Computed values

TiSi3C4 (space group Pmm2)
functional: rev-vdW-DF2
electronic density of states near the Fermi level (within about 0.2 eV): 0.173 states/eV per atom

intermetallic CuPt (space group P4/mmm), +0.75% shear strain between [100] and [001]
functional: r2SCAN meta-GGA
electronic density of states near the Fermi level (within about 0.2 eV): 0.826 states/eV per atom
strain energy: 0.213 meV atom⁻¹
shear stress: 0.692 GPa

PtNiTe2 (space group R3m), +1.5% biaxial strain in the (0001) plane
functional: DFT-LDA
electronic density of states near the Fermi level (within about 0.2 eV): 0.556 states/eV per atom
mean Fermi velocity ⟨vF⟩: 6.401 10⁵ m/s
strain energy: 4.569 meV atom⁻¹
average in-plane stress (σxx + σyy)/2 (tensile > 0): 2.370 GPa

intermetallic CoAgCu2 (space group Pmm2), +0.8% uniaxial strain along [001]
functional: DFT (PBEsol)
electronic density of states near the Fermi level (within about 0.2 eV): 0.879 states/eV per atom
mean Fermi velocity ⟨vF⟩: 2.956 10⁵ m/s
spin polarization P close to the Fermi level: -62.18 %
maximum atom-resolved spin moment: 1.616 μB
strain energy: 0.172 meV atom⁻¹

TiMo3N2 (space group Imm2), +0.75% shear strain between [010] and [100]
functional: optB88-vdW
electronic density of states near the Fermi level (within about 0.2 eV): 0.379 states/eV per atom

CuAu-type NiPt
functional: r2SCAN meta-GGA
electronic density of states near the Fermi level (within about 0.2 eV): 1.031 states/eV per atom
mean Fermi velocity ⟨vF⟩: 3.994 10⁵ m/s
spin polarization P close to the Fermi level: -63.24 %
maximum atom-resolved spin moment: 0.930 μB
measured: Ni0.5Pt0.5 (alloy, Fm-3m): ordered moment 0.28 μB (for Ni, magnetic diffuse neutron scattering)

Mn2CoNi (space group P4/mmm)
functional: DFT (PBEsol)
electronic density of states near the Fermi level (within about 0.2 eV): 0.861 states/eV per atom
spin polarization P close to the Fermi level: 40.52 %
maximum atom-resolved spin moment: 3.174 μB

Sn2Pb3Si3 (space group Pm)
functional: DFT-LDA
electronic density of states near the Fermi level (within about 0.2 eV): 0.162 states/eV per atom

CrTiN2 (chromium titanium nitride) (space group P4/mmm), +3.6% uniaxial strain along [001]
functional: r2SCAN meta-GGA
electronic density of states near the Fermi level (within about 0.2 eV): 0.326 states/eV per atom
mean Fermi velocity ⟨vF⟩: 5.761 10⁵ m/s
spin polarization P close to the Fermi level: -13.14 %
maximum atom-resolved spin moment: 2.768 μB
strain energy: 18.18 meV atom⁻¹
uniaxial stress (tension positive): 16.12 GPa

intermetallic Ag2NiSn (space group F-43m)
functional: DFT-LDA
electronic density of states near the Fermi level (within about 0.2 eV): 0.396 states/eV per atom
mean Fermi velocity ⟨vF⟩: 8.386 10⁵ m/s

intermetallic PtNi3 (space group Pm-3m), on the lattice of MnNi3
functional: r2SCAN meta-GGA
electronic density of states near the Fermi level (within about 0.2 eV): 1.143 states/eV per atom
spin polarization P close to the Fermi level: -73.48 %
maximum atom-resolved spin moment: 0.831 μB

hexagonal close-packed tantalum
functional: DFT (PBE)
electronic density of states near the Fermi level (within about 0.2 eV): 1.245 states/eV per atom

NbSSe (space group P-6m2)
functional: DFT-LDA
electronic density of states near the Fermi level (within about 0.2 eV): 0.902 states/eV per atom

intermetallic NiW (space group Pmm2), -1% biaxial strain in the (001) plane
functional: DFT (PBEsol)
electronic density of states near the Fermi level (within about 0.2 eV): 0.900 states/eV per atom
strain energy: 3.479 meV atom⁻¹
average in-plane stress (σxx + σyy)/2 (tensile > 0): -4.053 GPa

GaCCl (space group P-3m1)
functional: rev-vdW-DF2
remark: doubtful
electronic density of states near the Fermi level (within about 0.2 eV): 0.122 states/eV per atom

TiS (titanium monosulfide) (space group P63/mmc), +0.75% biaxial strain in the (0001) plane
functional: PW91
electronic density of states near the Fermi level (within about 0.2 eV): 0.607 states/eV per atom
mean Fermi velocity ⟨vF⟩: 2.762 10⁵ m/s